formula, symmetry, case, theory, result, expt.
PbGdV2O5, P4/mmm, -, CHGNet 0.3.0 (machine-learned potential), lowest zone-centre optic mode frequency (negative when imaginary) -134.2 cm-1, -
In2GaAlO6, Cm, -, MACE-MPA-0 (machine-learned potential), lowest zone-centre optic mode frequency (negative when imaginary) 63.53 cm-1, -
InGa2As2Sb, I-4m2, -, r2SCAN, lowest zone-centre optic mode frequency (negative when imaginary) 58.56 cm-1, -
ordered Sn0.5Ge0.5, Pmma, -, PET-OMAD-S (machine-learned potential), lowest zone-centre optic mode frequency (negative when imaginary) 46.92 cm-1, -
2H-stannic sulfide, P-3m1, -0.5% biaxial strain in the (0001) plane, vdW-DF-cx, lowest zone-centre optic mode frequency (negative when imaginary) 201.8 cm-1, -
HgCdSe2, P3m1, on the lattice of HgMgSe2, PET-MAD-S 1.6 (machine-learned potential), lowest zone-centre optic mode frequency (negative when imaginary) 26.38 cm-1, -
NiSc, Pm-3m, -3% biaxial strain in the (001) plane, PBEsol, lowest zone-centre optic mode frequency (negative when imaginary) 210.8 cm-1, -
AgCu2Al, P-6m2, -, PBEsol, lowest zone-centre optic mode frequency (negative when imaginary) 76.61 cm-1, -
beta-quartz silicon(IV) oxide, -, "+3% biaxial strain in the (10-10) plane, other dimensions held", non-SCC DFTB (tight binding), lowest zone-centre optic mode frequency (negative when imaginary) 103.5 cm-1, -
chalcopyrite silver gallium disulfide, -, -, PBE, lowest zone-centre optic mode frequency (negative when imaginary) 35.24 cm-1, -
Ni3S2, R32, +3% biaxial strain in the (0001) plane, r2SCAN, lowest zone-centre optic mode frequency (negative when imaginary) 167.5 cm-1, -
ordered W0.5Mo0.5Te2, Pmma, -, rVV10, lowest zone-centre optic mode frequency (negative when imaginary) 21.75 cm-1, -
WSSe, -, two-dimensional structure, WC, lowest zone-centre optic mode frequency (negative when imaginary) 201.2 cm-1, -
rutile magnesium difluoride, -, +2% biaxial strain in the (001) plane, PBE, lowest zone-centre optic mode frequency (negative when imaginary) 102.1 cm-1; average high-frequency dielectric constant 1.963; n_∞ (orientational average) 1.401; birefringence Δn (n_e − n_o) 0.009, "unstrained MgF2 (P42/mnm): size of the birefringence = 0.012 (single crystal, green light, optically positive); unstrained MgF2 (rutile, P42/mnm): electronic permittivity = 1.9; unstrained MgF2 (tetragonal, P42/mnm): refractive index = 1.38 (anisotropic)"
In2GaAlO4, P-3m1, -, PBEsol, lowest zone-centre optic mode frequency (negative when imaginary) 43.68 cm-1, -
GaAlN2, P3m1, -0.75% biaxial strain in the (11-20) plane, PBE, lowest zone-centre optic mode frequency (negative when imaginary) 181.4 cm-1; average high-frequency dielectric constant 5.120; n_∞ (orientational average) 2.263, "Al0.5Ga0.5N (alloy, P63mc): electronic permittivity = 4.4 (film, in the basal plane, infrared ellipsometry)"
scandium orthoniobate, P-4m2, -, MACE-MPA-0+D3(BJ) (machine-learned potential), lowest zone-centre optic mode frequency (negative when imaginary) -115.8 cm-1, -
PtNi3GeSi3, Pm, -, MACE-MPA-0 (machine-learned potential), lowest zone-centre optic mode frequency (negative when imaginary) 98.01 cm-1, -
lithium niobite (LiNbO2), -, +2% biaxial strain in the (0001) plane, PBEsol, lowest zone-centre optic mode frequency (negative when imaginary) 66.56 cm-1, -
ordered ZnTe0.75Se0.25, P-43m, -, Stillinger-Weber (force field), lowest zone-centre optic mode frequency (negative when imaginary) 89.08 cm-1, -
1T-stannic selenide, -, at 8 GPa, PBE+rVV10L, lowest zone-centre optic mode frequency (negative when imaginary) 151.9 cm-1, -
Ni3Au2Cd3, Pmmm, +0.8% biaxial strain in the (001) plane, PET-OMAD-S (machine-learned potential), lowest zone-centre optic mode frequency (negative when imaginary) 61.40 cm-1, -
layered lithium cobalt dioxide, -, +3% biaxial strain in the (0001) plane, r2SCAN, lowest zone-centre optic mode frequency (negative when imaginary) 219.6 cm-1; average high-frequency dielectric constant 6.301; n_∞ (orientational average) 2.510, -
CaTiO3, R3m, -, PBE, lowest zone-centre optic mode frequency (negative when imaginary) 52.56 cm-1, -